Calculated properties

[RPBE//rev-vdW-DF2] MnP-type PtSi: ΔEf = -0.6 eV/atom; vs experiment: formation enthalpy = -0.62 eV/atom (298.15 K)
[rev-vdW-DF2] B4 Ta3 (Immm, no. 71) (remark: not checked against measurements): ΔEf = -0.8 eV/atom
[RPBE//rev-vdW-DF2] Nb3B4 (Immm) (remark: not checked against measurements): ΔEf = -0.8 eV/atom
[rev-vdW-DF2] P1 Zr2 (Cmmm, no. 65) (remark: not checked against measurements): ΔEf (from solid Zr and black phosphorus) = -1.1 eV/atom
[r2SCAN+rVV10//rev-vdW-DF2] P2 Ti1 (Pnma, no. 62) (remark: not checked against measurements): ΔEf (from solid Ti and black phosphorus) = -0.9 eV/atom
[RPBE//rev-vdW-DF2] Cu1 P10 (P-1, no. 2) (remark: not checked against measurements): ΔEf (from solid Cu and black phosphorus) = -0.1 eV/atom
[optB88-vdW//rev-vdW-DF2] Br2 Zn1 (I4_1/acd, no. 142) (remark: not checked against measurements): ΔEf (from solid Zn and Br₂ gas) = -1.2 eV/atom
[r2SCAN+rVV10//rev-vdW-DF2] PdBr2 (C2/c) (remark: not checked against measurements; counts from a falsely ferromagnetic state of an element; has imaginary modes): ΔEf (from solid Pd and Br₂ gas) = -0.6 eV/atom
[optB88-vdW//rev-vdW-DF2] Sc1 Zn2 (P6_3/mmc, no. 194) (remark: not checked against measurements): ΔEf = -0.4 eV/atom
[rev-vdW-DF2] Br2 Ti1 (P-3m1, no. 164) (remark: not checked against measurements; has imaginary modes; open d shells are described poorly without a U): ΔEf (from solid Ti and Br₂ gas) = -1.3 eV/atom
[r2SCAN+rVV10 on rescaled r2SCAN geometries] Al1 C1 Ta2 (P6_3/mmc, no. 194): ΔEf = -0.6 eV/atom
[optB86b-vdW on r2SCAN geometries] Ir1 O2 (P4_2/mnm, no. 136): ΔEf = -0.9 eV/atom; vs experiment: formation enthalpy = -240.2 kJ/mol
[r2SCAN+rVV10//rev-vdW-DF2] B3 Ni4 (Pnma, no. 62) (remark: not checked against measurements): ΔEf = -0.3 eV/atom; vs experiment: formation enthalpy = -179.1 kJ/mol (orthorhombic, 298 K)
[rev-vdW-DF2] Al21 Pd8 (I4_1/a, no. 88) (remark: counts from a falsely ferromagnetic state of an element): ΔEf = -0.6 eV/atom
[optB88-vdW//rev-vdW-DF2] N1 Pd2 (Pnnm, no. 58) (remark: not checked against measurements; counts from a falsely ferromagnetic state of an element; has imaginary modes): ΔEf = 0.6 eV/atom
[optB88-vdW//rev-vdW-DF2] VO3 (C2/m) (remark: not checked against measurements; has imaginary modes; open d shells are described poorly without a U): ΔEf = -2.1 eV/atom